Calculated properties

Cs2LiW2NSe6 [P-421m] by r2SCAN+rVV10 → theoretical energy band gap 1.98 eV
Sb3AsTe2 [#164] by r2SCAN+rVV10 → B0 37 GPa
GeO2 [#8] by DFT-r2SCAN → net spin moment 0.00 μB/atom
NiCuAl3 [I4mm] by DFT-r2SCAN → net spin moment 0.00 μB/atom
NiFeMn2Ge2 [#11] by DFT-r2SCAN → formation energy per atom -0.23 eV per atom
SnKSbO3 [#198] by DFT-r2SCAN → ρ_calc 3.87 g/cc, formation energy ΔEcp relative to the most competing phases 167 meV/atom, cohesive energy of the solid 3.96 eV per atom
Ti3HfC4 [#166], (01-18) facet by DFT-r2SCAN (remark: on (01−18), N next to Hf, H to C and Hf) → dissociation barrier of adsorbed NH3 (r2SCAN) 0.94 eV, NH3 dissociation TS energy (r2SCAN) -0.04 eV
NiTiScSi2 [#12] by DFT-r2SCAN → net spin moment 0.00 μB/atom
HAsO3 [#1] by r2SCAN+D4 → ρ_calc 4.42 g/cc, formation energy ΔEcp relative to the most competing phases 31 meV/atom
Tc2MoB [#63] by DFT-r2SCAN → B0 325 GPa
GaTi6Ge5Sb4Te2 [#25] by DFT-r2SCAN → theoretical energy band gap 0.00 eV
Sc2MoN4 [Pnma] by DFT-r2SCAN → formation energy per atom -1.39 eV per atom
α-AgGaO2 [R-3m], (01-12) surface by DFT-r2SCAN → surface energy γ 0.82 J m-2
Sn5Cu6 [#15] by DFT-r2SCAN → G-modulus 44 GPa, Young's modulus E 113 GPa; vs lab value: shear modulus = 35.9 GPa (ultrasonic pulse-echo), Young's modulus = 85.56 GPa (293 K, static compression test)
AgInTe2 [I-42d] by DFT-r2SCAN → r2SCAN high-frequency relative permittivity 9.75; vs lab value: electronic permittivity = 6.48 (300 K, E perpendicular to [111])
Hf2N2Po [#194] by DFT-HSE06 → theoretical energy band gap 0.00 eV
scheelite-type LaAsO4 by DFT-HSE06 → volume per atom 13.3 A^3/atom
MgLi6Te4 [#63] by r2SCAN+rVV10 → G-modulus 17 GPa, Young's modulus E 41 GPa
rhombohedral perovskite CuLaO3 by DFT-HSE06 → theoretical min. direct gap 2.34 eV, ρ_calc 7.27 g/cc, formation energy ΔEcp relative to the most competing phases 72 meV/atom
MoTi15Pb8O40 [#8] by r2SCANh → theoretical energy band gap 1.33 eV
MgK4I6 [#167] by r2SCAN+rVV10 → formation energy per atom -1.55 eV per atom
RbGd2H2S2 [R-3m], (0001) surface by DFT-r2SCAN → vacuum work function 1.84 eV
ZrGe7O16 [#5], (112) facet by DFT-PBEsol → surface energy γ 0.79 J m-2
α-VTeO4 [#14] by DFT-HSE06 → theoretical energy band gap 3.44 eV